Calculated properties

Q: What does r2SCANh give for PbCd2SSe2 [No. 156] (at the lattice parameters of PbGe2SSe2)?
A: The calculated E_g^dir is 1.857 eV.

Q: What does r2SCAN+rVV10 give for C20H18 [No. 5]?
A: The calculated E_g^dir is 3.334 eV.

Q: What does HSE give for SbI3 [C2/m]?
A: The calculated E_g^dir is 2.452 eV.
As measured, SbI3 (R-3) has a band gap of 2.3 eV.

Q: What does HSE give for BaNiO2 [No. 152] (120° spin configuration)?
A: The calculated E_g^dir is 2.841 eV and the maximum site-projected spin moment is 1.635 Bohr magnetons.

Task: estimate the r²SCAN result for Sn5SSe3Te [I4mm] (+2% uniaxial strain along [001], other dimensions held).
Answer: calculated E_g^dir 0.340 eV

Q: What does r2SCAN+D3(BJ) give for C14H10Br2 [No. 14] (at a pressure of 0.5 GPa)?
A: The calculated E_g^dir is 3.582 eV.

Q: What does SCAN give for Sc5GaN6 [C2/m] (+2% biaxial strain in the (001) plane)?
A: The calculated E_g^dir is 1.700 eV.

Q: What does GGA-PBEsol give for TiBr2I2 [No. 65] (+1.8% shear, axes [001] and [100])?
A: The calculated E_g^dir is 0.264 eV.

Q: What does r2SCANh give for K2Fe2AlGaH12 [No. 5] ((001) in-plane biaxial strain of +3%, no out-of-plane cell relaxation)?
A: The calculated E_g^dir is 2.828 eV.

Q: What does HSE give for C13H11Br2N2Sb [Cm] (+1.6% biaxial strain in the (001) plane)?
A: The calculated E_g^dir is 2.998 eV, the energy relative to the unstrained structure is 0.079 meV/atom and the mean biaxial stress (tension positive) is 0.078 GPa.

Task: estimate the DD-PBE0 result for ScBN2 [No. 156].
Answer: calculated E_g^dir 2.951 eV

Q: What does PBE0 give for CsSbTe2 [R3m]?
A: The calculated E_g^dir is 2.313 eV.

Task: estimate the HSE result for PbGe2Se3 [No. 11] (at the lattice parameters of PbSn2Se3).
Answer: calculated E_g^dir 0.661 eV

Q: What does r2SCAN-L give for VS2H [No. 160] (+3% strain along [1-100], no Poisson relaxation)?
A: The calculated E_g^dir is 2.102 eV.

Q: What does BEEF-vdW give for C2As2F12N2Te4 [No. 14] (at a pressure of 4 GPa)?
A: The calculated E_g^dir is 1.396 eV.

Q: What does r²SCAN give for Cu2HgSnS4 [I-42m] (at 6 GPa) (remark: doubtful: the gap is so narrow that the bands may be crossed or inverted)?
A: The calculated E_g^dir is 0.132 eV.
In experiments on Cu2HgSnS4 (I-42m) at ambient pressure, the band gap is 0.83 eV (powder, UV/Vis/NIR diffuse reflectance).

Q: What does HSE give for CuAgGa2S3Te [Cm]?
A: The calculated E_g^dir is 1.167 eV.

Q: What does HSE give for PdS6Br2 [No. 2]?
A: The calculated E_g^dir is 2.041 eV.

Task: estimate the DSH result for CsY2TlS4 [No. 187] (at the lattice parameters of CsY2TlSe4).
Answer: calculated E_g^dir 3.835 eV

Task: estimate the HSE result for AgAlS2 [P3m1] (+1.5% shear strain between [1-100] and [0001]).
Answer: calculated E_g^dir 2.945 eV, reciprocal of the direction-averaged inverse hole effective mass 0.659 m_e, energy relative to the unstrained structure 0.289 meV/atom and stress in shear 0.337 GPa
When unstrained AgAlS2 (I-42d) is measured, the band gap is 3.13 eV (single crystal, room-temperature gap).

Task: estimate the HSE result for Pb8Se5STe2 [No. 22].
Answer: calculated E_g^dir 0.685 eV

Task: estimate the M11 result for Sr2TaNO3 [No. 71] (at a pressure of 6 GPa).
Answer: calculated E_g^dir 7.034 eV

Task: estimate the HISS result for TiRhCuSn [No. 216].
Answer: calculated E_g^dir 1.632 eV

Q: What does HSE give for Mg3SnSi2O8 [No. 12]?
A: The calculated E_g^dir is 3.550 eV and the median of the optical transition energies is 10.88 eV.

Q: What does DFT-LDA give for CuAl2S3I [No. 8]?
A: The calculated E_g^dir is 1.500 eV.

Task: estimate the DD-PBE0 result for zircon lutetium orthovanadate (ε_[110] = +1%, uniaxial).
Answer: calculated E_g^dir 4.941 eV
Experimentally, unstrained LuVO4 (I41/amd) has a band gap of 3.8 eV (single crystal).

Q: What does HSE give for SrPbGe2O6 [No. 225] (ε_[111] = +0.75%, uniaxial)?
A: The calculated E_g^dir is 1.817 eV, the energy relative to the unstrained structure is 0.629 meV/atom and the uniaxial stress (+ tensile, − compressive) is 2.752 GPa.

Q: What does PBE0 give for InAl2P2Sb [No. 44]?
A: The calculated E_g^dir is 1.911 eV.

Q: What does HSE give for Cs2NaSbO4 [No. 82]?
A: The calculated E_g^dir is 4.501 eV.

Q: What does HSE give for BaScAgSe3 [No. 11] (biaxially strained by -0.8% in the (001) plane)?
A: The calculated E_g^dir is 1.572 eV.

Q: What does HSE06@PBE give for InAl3P3Sb [No. 25]?
A: The calculated E_g^dir is 1.570 eV.

Q: What does r2SCAN+D3(BJ) give for SbAlCl6 [No. 12] (biaxially strained by -1% in the (010) plane)?
A: The calculated E_g^dir is 3.915 eV.